First-principles data

r2SCAN+rVV10 gives B2 ScAg a volume of 19.7 Å³/atom. In experiments on ScAg (Pm-3m), the volume is 19.86 Å³/atom (diffraction).
PBEsol predicts that CsRbOs<sub>4</sub>O<sub>12</sub> in #119 has a formation energy of -1.30 eV/atom.
PBEsol gives MnCr2O4 in Fd-3m a volume of 10.3 Å³/atom. In experiments on it, the volume is 10.72 Å³/atom (diffraction).
PBE gives KAgH<sub>2</sub>O<sub>2</sub> in #6 (remark: doubtful) a hole mass (harmonic mean over directions) of 2.778 m_e.